First-principles data

According to SevenNet-0 (machine-learned potential), VCoSi (Pnma) has a formation energy of -0.6 eV atom⁻¹.

According to GGA-PBEsol, Mg3La3IrPd2 (#189) has a formation energy of -0.6 eV atom⁻¹.

At the WC level, Ba4As2S (#227) (remark: doubtful: it includes the strain energy of another functional's geometry) shows a formation energy of -1.3 eV atom⁻¹.

According to GGA-PBEsol, Mg2In5Bi (#55) has a formation energy of -0.1 eV atom⁻¹.

According to HSE, Fe2Sb3 (R-3c) (remark: doubtful: it includes the strain energy of another functional's geometry) has a formation energy of 0.3 eV atom⁻¹.

At the HSE level, ordered Hf0.8Zr0.2C (#139) (remark: doubtful: it includes the strain energy of another functional's geometry) shows a formation energy of -1.0 eV atom⁻¹.

At the OFR2 level, Sc2VC2 (C2/c) (remark: doubtful: it includes the strain energy of another functional's geometry) shows a formation energy of -0.7 eV atom⁻¹.

According to GGA-PBEsol, Sr2AlInBi4 (Pmma) has a formation energy of -0.4 eV atom⁻¹.

According to PET-OMat-S (machine-learned potential), Co8CN3 (C2/m) has a formation energy of 0.0 eV atom⁻¹.

At the r²SCAN+SOC level, HfTi2Te6 (#162) (remark: doubtful: it includes the strain energy of another functional's geometry) shows a formation energy of -0.9 eV atom⁻¹.

According to HSE, RhCo (P4/mmm) (remark: doubtful: it includes the strain energy of another functional's geometry) has a formation energy of -0.2 eV atom⁻¹.

According to MACE-MPA-0 (machine-learned potential), calcium metasilicate (CaSiO3) (#63) has a formation energy of -2.9 eV atom⁻¹. Experiment gives CaSiO3 (P-1) a formation enthalpy of -1635 kJ/mol (298 K, Kubaschewski's thermochemical tables).

At the GGA-PBEsol level, Hf2GaC (P63/mmc) shows a formation energy of -0.8 eV atom⁻¹.

At the r²SCAN-L level, Rh3BSn (#140) (remark: doubtful: it includes the strain energy of another functional's geometry) shows a formation energy of -0.4 eV atom⁻¹.

According to PET-OMat-S (machine-learned potential), Sc3Zn4Si2 (#189) has a formation energy of -0.6 eV atom⁻¹.

At the PET-OMAD-S+D3(BJ) (machine-learned potential) level, Bi7SbS12 (#6) shows a formation energy of -0.5 eV atom⁻¹.

At the LDA level, LaPd4AlIn (I-4m2) (remark: doubtful: it includes the strain energy of another functional's geometry) shows a formation energy of -0.7 eV atom⁻¹.

According to GGA-PBEsol, Ga2Al2TeSe5 (P1) has a formation energy of -0.6 eV atom⁻¹.

According to HSE, TiMnO4 (#13) (remark: not the ground state) has a formation energy of -2.4 eV atom⁻¹.

At the SG4 level, Cu6Hf2ZrAs6 (#162) (remark: doubtful: it includes the strain energy of another functional's geometry) shows a formation energy of -0.5 eV atom⁻¹.

At the HSE level, CuBiSF2 (#63) shows a formation energy of -1.4 eV atom⁻¹.

At the BEEF-vdW level, MnPt8 (#139) (remark: doubtful: it includes the strain energy of another functional's geometry) shows a formation energy of -0.1 eV atom⁻¹.

At the r²SCAN level, Pd3Ag2Sn (Cmmm) shows a formation energy of -0.3 eV atom⁻¹.

At the LDA level, IrAg2CuAl4 (#156) (remark: doubtful: it includes the strain energy of another functional's geometry) shows a formation energy of -0.3 eV atom⁻¹.